{"formula": "ordered Sr₀.₅Ca₀.₅TiO₃", "sg": "#99", "case": "+1.2% biaxial strain in the (001) plane", "xc": "DFT-LDA", "directionally averaged hole effective mass (harmonic mean) [m_e]": 1.352}
{"formula": "SnPt₂YP", "sg": "#129", "xc": "r2SCAN meta-GGA", "volume per atom [Å^3/atom]": 19.5}
{"formula": "Bi₂Te₃ (dibismuth tritelluride)", "sg": "#166", "xc": "PBE+D3(BJ)", "remark": "without LO-TO splitting", "top zone-centre optical mode [cm^-1]": 141, "lab value": "highest zone-centre phonon 133 cm⁻¹ (rhombohedral, 300 K, Raman)"}
{"formula": "ordered Ba₀.₅Sr₀.₅TiO₃", "sg": "#123", "case": "-0.5% uniaxial strain along [001]", "xc": "DFT (PBE)", "mean transverse strain ε_trans [%]": 0.127}
{"formula": "Te2MoO9", "sg": "P-3m1", "case": "at 9 GPa", "xc": "HSE06@PBE", "calculated bandgap [eV]": 2.58}
{"formula": "PbSiAs2", "sg": "P3m1", "xc": "r2SCAN meta-GGA", "calculated bandgap [eV]": 0.00}
{"formula": "Pb3HfSn2S9", "sg": "Cmmm", "xc": "r2SCAN meta-GGA", "remark": "doubtful", "density of states within about 0.4 eV of the Fermi energy [states/eV per atom]": 0.218}
{"formula": "Ni₂Sc₂N₃Br₃", "sg": "#187", "case": "on the lattice of Sc2Ni2N3Cl3", "xc": "DFT-LDA", "magnetic moment [μB per atom]": 0.16}
{"formula": "Pb2SSe", "sg": "P4/mmm", "case": "+2% uniaxial strain along [001]", "xc": "MACE-MPA-0 (machine-learned potential)", "volume per atom [Å^3/atom]": 29.2}
{"formula": "Cu₂SrP₂O₆", "sg": "#140", "xc": "MACE-MPA-0 (machine-learned potential)", "remark": "without LO-TO splitting", "top zone-centre optical mode [cm^-1]": 984}
{"formula": "ordered Sn₀.₇₅Si₀.₂₅", "sg": "#186", "xc": "DFT (PBE)", "remark": "without LO-TO splitting", "top zone-centre optical mode [cm^-1]": 314}
{"formula": "CsCl-type AlIr", "case": "-3% uniaxial strain along [111]", "xc": "DFT-LDA", "minimum optical phonon frequency ω_min at the Γ point (imaginary modes negative) [cm^-1]": 282.9}
{"formula": "SnZnAc₂", "sg": "#225", "xc": "LAK", "calculated bandgap [eV]": 0.00}
{"formula": "Sn₈AuPd", "sg": "#21", "xc": "r2SCAN meta-GGA", "remark": "doubtful: it includes the strain energy of another functional's geometry", "heat of formation [eV atom⁻¹]": -0.08}
{"formula": "Ca₃SiSe", "sg": "#74", "case": "-3% biaxial strain in the (001) plane", "xc": "r2SCAN meta-GGA", "volume per atom [Å^3/atom]": 29.9}
{"formula": "FeAl (iron monoaluminide)", "sg": "#221", "case": "+2% biaxial strain in the (001) plane, other dimensions held", "xc": "CHGNet 0.3.0 (machine-learned potential)", "strain energy [meV/atom]": 7.313, "average in-plane stress (σ_xx + σ_yy)/2 (tensile > 0) [GPa]": 5.667}